First-principles data

trigonal CHfNW in P3m1 was studied in PBEsol, where its compression modulus equals 311 GPa.
Within PET-OMAD-S (machine-learned potential), cubic AuLi2Sn in F-43m (at 4 gigapascals) is found to have a compression modulus of 82 GPa.
Within PBEsol, rhombohedral ordered Sc0.5In0.5N in R-3m is found to have a compression modulus of 197 GPa.
Within PET-OMAD-S (machine-learned potential), Heusler GaHfNi2 is found to have a compression modulus of 162 GPa.
Within PBEsol, tetragonal Al2NbRu3 in P4/mmm is found to have a compression modulus of 230 GPa.
Within PBEsol, tetragonal B3N2P in I-4m2 is found to have a compression modulus of 274 GPa.
Within PBEsol, trigonal Al2InP2Sb in P3m1 is found to have a compression modulus of 62 GPa.
tetragonal AsIn2N in P-4m2 was studied in PBEsol, where its compression modulus equals 83 GPa.
Within r2SCAN, TiNbN2 in P-3m1 is found to have a compression modulus of 311 GPa.
CsCl-type MgPd in Pm-3m was studied in PBE, where its compression modulus equals 96 GPa.
PtAs2 in Pa-3 was studied in PBEsol, where its compression modulus equals 157 GPa. Experiment gives it a bulk modulus of 224 GPa (cubic pyrite, powder, synchrotron X-ray diffraction in diamond anvil cell).
Within PET-OMAD-S (machine-learned potential), trigonal C4MoSi3 in P3m1 is found to have a compression modulus of 213 GPa.